First-principles data

Li3Au in Fm-3m / vdW-DF2 / average volume per atom 15.9 Å^3/atom [observed: volume 15.64 Å³/atom (diffraction)]
ordered MgS0.5Se0.5 in R-3m / DFT-LDA / average volume per atom 18.2 Å^3/atom
monoclinic WO3 in P2_1/c / DFT (r2SCAN) / average volume per atom 13.5 Å^3/atom [observed: volume 13.24 Å³/atom (diffraction)]
W3MoS4Se4 in P3m1, -2% biaxial strain in the (0001) plane / PET-OMat-S+D3(BJ) (machine-learned potential) / average volume per atom 18.1 Å^3/atom
SiS2-type BeBr2 / PBE+D3(BJ) / average volume per atom 26.3 Å^3/atom [observed: volume 26.77 Å³/atom (diffraction)]
diamond cubic Si / CHGNet 0.3.0 (machine-learned potential) / average volume per atom 20.4 Å^3/atom [observed: volume 20.02 Å³/atom (300 K, diffraction)]
LiYF2I2 in R3m / PBE+D3(BJ) / average volume per atom 25.1 Å^3/atom
ZnSnO2 in Pm / BLYP / average volume per atom 16.3 Å^3/atom
HfTe2 in P-3m1 / r2SCAN+rVV10 / average volume per atom 30.9 Å^3/atom
Cd2Hg3ZnTe6 in P3m1, P3m1 ordering, 30% unlike pairs / Stillinger-Weber (force field) / average volume per atom 32.8 Å^3/atom
alpha-Sn in Fd-3m / PET-MAD-S 1.6 (machine-learned potential) / average volume per atom 35.6 Å^3/atom [observed: volume 34.19 Å³/atom (diffraction)]
Fe3Co3Ga2C in P4mm, 1.5 GPa / PET-OMat-S (machine-learned potential) / average volume per atom 11.0 Å^3/atom
alpha-quartz SiO2 in P3221 / non-SCC DFTB (tight binding) / average volume per atom 12.3 Å^3/atom [observed: volume 12.57 Å³/atom (diffraction)]
VCuO4 in Imma, uniaxial [001] strain of +2% / DFT (r2SCAN) / average volume per atom 11.0 Å^3/atom
ordered Cd0.5Zn0.5S in P3m1 / DFT-LDA / average volume per atom 21.2 Å^3/atom
AlNbO4 in Pnc2, -1.5% equibiaxial strain in (100) / MACE-MPA-0 (machine-learned potential) / average volume per atom 10.3 Å^3/atom
ordered Ni2Ge0.5Si0.5 in P-6m2 / DFT (PBE) / average volume per atom 11.6 Å^3/atom
safflorite (CoAs2) in Pnnm, uniaxial [100] strain of +1% / PET-OMAD-S (machine-learned potential) / average volume per atom 15.1 Å^3/atom [observed: unstrained CoAs2 (P21/c): volume 15.42 Å³/atom (diffraction)]
tetragonal ZrO2 / rigid-ion Morse (force field) (remark: doubtful: this method may have relaxed the cell to another structure than the given one) / average volume per atom 11.0 Å^3/atom [observed: volume 11.13 Å³/atom (diffraction)]
KAuF4 in I4/mcm / PBE+D3(BJ) / average volume per atom 17.9 Å^3/atom [observed: volume 17.01 Å³/atom (diffraction)]
Ba2SnTiO6 in P4/mmm, +1% biaxial strain in the (110) plane / DFT (PBE) / average volume per atom 14.1 Å^3/atom
In4PO4I in C2/m / DFT (PBEsol) / average volume per atom 18.8 Å^3/atom
RbBaNiO3 in Cmce / PBE+U / average volume per atom 18.4 Å^3/atom
Pb6SSe3Te2 in Pm / PET-OMAD-S (machine-learned potential) / average volume per atom 29.6 Å^3/atom